AuBiCl4 (space group C2/m) by RPBE -> electron effective mass m* 0.76 m_e
BeSO4 (space group I-4), at 8 GPa by DFT (PBE) -> relative volume change -17.13 %
Sn4S7Se (space group R3m) by DFT (PBE) -> cell parameter a 7.537 Å, lattice constant c 18.24 Å, density 4.321 g/cm3, mean distance to the closest neighbouring atom 2.613 Å
La3Ti2N3O4 (space group I-4m2), at 8 gigapascals by r2SCAN meta-GGA -> calculated VBM–CBM gap 1.3 eV
AuAg2In (space group P3m1), biaxially strained by +2.4% in the (11-20) plane by DFT (PBE) -> DOS at the Fermi level 0.281 states/eV per atom, ⟨σ∥⟩ (tension positive) 1.262 GPa
β′-AgZn (space group Pm-3m), uniaxially strained by +2% along [111] by r2SCAN+D3(BJ)-ATM -> volume 15 Å^3/atom [experimental value: unstrained AgZn (Pm-3m): volume 15.72 Å³/atom (diffraction)]
Ni4GeSi3 (space group R3), +0.5% biaxial strain in the (0001) plane by DFT (PBE) -> mean density of states in a window of roughly ±0.2 eV centred on EF 0.340 states/eV per atom
CuAu-I ordered InGaAs2 (space group P-4m2), biaxially strained by -0.75% in the (001) plane by PET-MAD-S 1.6 (machine-learned potential) -> lowest zone-centre optic mode frequency (negative when imaginary) 65.65 cm⁻¹
Ag5Au3Sb4 (space group Pmm2) by DFT (PBEsol) -> density 11.37 g/cm3, mean distance to the closest neighbouring atom 2.913 Å, cell parameter a 4.106 Å, unit-cell parameter b 4.317 Å, lattice constant c 13.32 Å, mean first-shell distance at the Au site 3.008 Å
Ga5AlN6 (space group R3) by DFT (PBEsol) -> volume 11 Å^3/atom
Ti3GeO8 (space group Cmmm), +2.4% biaxial strain in the (010) plane, other dimensions held by GFN1-xTB (tight binding) (remark: doubtful) -> electron effective mass m* 1.68 m_e
Ag5Pb2O6 (space group P-31m), -3.6% strain along the [0001] axis, no transverse cell relaxation by vdW-DF-C09 -> mean density of states in a window of roughly ±0.4 eV centred on EF 0.117 states/eV per atom, strain energy 12.51 meV/atom, axial stress under uniaxial loading (tensile positive) -7.485 GPa
KO3Br (space group R3m), +2.4% strain along the [1-100] axis, no transverse cell relaxation by DFT (PBE) -> calculated VBM–CBM gap 3.9 eV
YLuSi2O7 (space group C2), -1.6% biaxial strain in the (001) plane by SCAN -> calculated smallest valence-to-conduction band gap at the same k-point 5.332 eV
TaMoN2 (space group P3m1), uniaxially strained by -0.5% along [0001] by r2SCAN meta-GGA -> mean density of states in a window of roughly ±0.2 eV centred on EF 0.312 states/eV per atom
SnSi5Ge5C (space group Cm) by revPBE -> heat of formation 0.1 eV atom⁻¹
Nb4C3Si MAX phase, -3% strain along the [0001] axis, no transverse cell relaxation by SevenNet-0 (machine-learned potential) -> strain energy 12.32 meV/atom, axial stress under uniaxial loading (tensile positive) -11.38 GPa
TaNbW2 (space group C2/m), ordered C2/m structure with 44% unlike-atom pairs by WC -> calculated VBM–CBM gap 0.0 eV
YAl3N4 (space group P3m1), at the lattice parameters of InAl3N4 by DFT-LDA -> calculated smallest valence-to-conduction band gap at the same k-point 2.506 eV
MoZrSe2Te2, sheet by BLYP -> mean density of states in a window of roughly ±0.2 eV centred on EF 0.461 states/eV per atom, spin polarisation near the Fermi level 66.19 %, largest local magnetic moment (spin contribution) 1.927 Bohr magnetons
PdPtSi2 (space group Pmn2_1), biaxially strained by +2% in the (001) plane by DFT (PBE) -> volume 16 Å^3/atom
Al2SbAs (space group R3m) by PET-OMat-S (machine-learned potential) -> heat of formation -0.3 eV atom⁻¹
MnCo2 (space group P-3m1), at 5 gigapascals by DFT-LDA (remark: without LO-TO splitting) -> highest phonon wavenumber at q = 0 (without LO–TO splitting) 334 cm⁻¹
YSc2InN4 (space group R-3m), -3.6% uniaxial strain along [0001] by optB88-vdW -> mh* (harmonic average over directions) 0.605 m_e
RuCo3Si8 (space group R-3m), at 7.5 gigapascals by DFT (PBEsol) -> mean density of states in a window of roughly ±0.4 eV centred on EF 0.340 states/eV per atom
SnCd4SeTe4 (space group R3m) by DFT (PBEsol) -> mean density of states in a window of roughly ±0.2 eV centred on EF 0.202 states/eV per atom
Ga2PAs (space group Cm), +3% strain along the [100] axis, no transverse cell relaxation by CHGNet 0.3.0+D3(BJ) (machine-learned potential) -> strain energy 5.439 meV/atom, axial stress under uniaxial loading (tensile positive) 2.609 GPa
BaTi2HfO6 (space group R32), at 3 GPa by DFT (PBEsol) -> cell parameter a 5.559 Å, lattice constant c 13.16 Å, density 7.180 g/cm3, mean distance to the closest neighbouring atom 2.018 Å, minimum distance from Hf to its nearest neighbors 2.024 Å, longest center-to-vertex distance in the Hf coordination polyhedron 2.024 Å
In2PAs (space group P3m1) by DFT-LDA (remark: doubtful) -> C13 35.63 GPa, C33 115.3 GPa, C44 25.49 GPa
α-plumbous fluoride, biaxially strained by -0.5% in the (010) plane by DFT (PBE) -> calculated smallest valence-to-conduction band gap at the same k-point 4.471 eV [experimental value: unstrained PbF2 (cubic, Fm-3m): band gap 5.0 eV]
SnGeSiN4 (space group Cm), biaxially strained by +1% in the (001) plane by DFT (PBEsol) -> mh* (harmonic average over directions) 0.660 m_e, strain energy 3.308 meV/atom, ⟨σ∥⟩ (tension positive) 5.213 GPa
Zn7S4Se3 (space group R3m), R3m order with 14% unlike pairs by DFT (PBEsol) -> heat of formation -0.7 eV atom⁻¹